First-principles data

According to DFT-r2SCAN, the (101) surface of IrRh4Al5 in P4/mmm (11.7 Å film) has a computed bandgap energy of 0.00 eV.
At the PBEsol+DMFT level, the (100) surface of Mn2Zr2CGe2 in I4/mmm (5.7 Å film) shows a computed bandgap energy of 0.00 eV.
According to DFT-HSE06, the (100) surface plane of shcherbinaite (vanadia) (5.3 Å film) has a computed bandgap energy of 4.38 eV. Experimentally, bulk V2O5 (orthorhombic alpha-V2O5, Pmmn) has an optical gap of 2.47 eV (powder, UV-Vis absorption).
At the DFT-HSE06 level, a (010) slab of Pd5Ag (about 12 Å thick, with Ni for the outermost Pd) shows a computed bandgap energy of 0.00 eV.